Calculated properties

Task: estimate the r²SCAN result for C15 LaPt2 (Fd-3m).
Answer: formation energy -1.2 eV/atom

Q: What does r²SCAN give for pyrochlore ytterbium titanate?
A: The bulk modulus is 203 GPa.
Experimentally, it has a bulk modulus of 219 GPa (high-pressure X-ray diffraction).

Task: estimate the LAK result for orthorhombic tantalum(V) nitride (remark: without LO-TO splitting).
Answer: highest zone-center phonon frequency 897 cm-1
As measured, Ta3N5 (orthorhombic Ta3N5, Cmcm) has a highest zone-centre phonon of 910 cm⁻¹ (film, 300 K, Raman spectroscopy).

Q: What does revTPSS give for chalcopyrite magnesium silicon phosphide?
A: The formation energy is -0.5 eV/atom.